## Mg3MoN4 (space group Pmn21)
hybrid DFT (HSE06) results
volume: 12.7 Å3/atom

## Pb2Hg2S3Se (space group R-3m)
DFT (r2SCAN) results
mass per unit volume: 8.485 g/cm³
mean nearest-neighbour distance: 2.868 Å
unit-cell edge length a: 4.105 Å
c-axis length: 39.85 Å
average nearest-neighbor distance at the 6-coordinate Hg site: 2.809 Å

## BaRhSnGe2 (space group I4mm)
hybrid DFT (HSE06) results
calculated energy band gap: 0.00 eV

## LaLuV2O8 (space group I-4m2), +1% biaxial strain in the (001) plane
DFT (PBEsol) results
total (electronic + ionic) dielectric constant: 13.4

## In3GaAlN5 (space group R3m), +3% biaxial strain in the (10-10) plane
GW (G₀W₀@HSE06) results
calculated Eg^dir: 0.859 eV

## Y2CuGe (space group Amm2)
hybrid DFT (HSE06) results
calculated energy band gap: 0.00 eV

## LaRuSi3 (space group I4mm)
DFT (r2SCAN) results
unit-cell edge length a: 4.260 Å
c-axis length: 9.985 Å
mass per unit volume: 5.944 g/cm³
mean nearest-neighbour distance: 2.521 Å
experiment: a = 4.26, c = 9.938 Å (tetragonal BaNiSn3 type, powder X-ray diffraction)

## LiAg3Sr4As4 (space group I-42m)
DFT (r2SCAN) results
heat of formation: -0.94 eV atom⁻¹

## PdGe2TeS4Se (space group P1)
r2SCAN+D3(BJ) results
calculated Eg^dir: 0.918 eV

## Mg4S2SeTe (space group Amm2)
hybrid DFT (HSE06) results
calculated Eg^dir: 2.532 eV
directional harmonic mean hole mass ⟨1/mh*⟩⁻¹: 0.518 m_e

## BaLu2ZnSe5 (space group I4/mcm)
DFT (PBEsol) results
heat of formation: -1.55 eV atom⁻¹

## ordered In0.2Ga0.8N (space group I-4)
DFT (r2SCAN) results
heat of formation: -0.51 eV atom⁻¹

## CdHg2Zn2Se5 (space group I-4m2), +2% biaxial strain in the (001) plane, other dimensions held
CAM-B3LYP results
calculated Eg^dir: 3.098 eV
strain energy per atom: 7.909 meV per atom
⟨σ∥⟩ (tension positive): 2.253 GPa

## CoRu3 (space group P4/mmm)
DFT (PBEsol) results
DOS near EF (about ±0.4 eV): 1.242 states/eV per atom
ω_max(Γ) of the simulation cell: 249.0 cm^-1

## ordered In0.5Al0.5S (space group Cm)
HISS results
calculated energy band gap: 1.45 eV

## NaLaZrO4 (space group P4/nmm)
DFT (PBEsol) results
electron effective mass m*: 1.00 m_e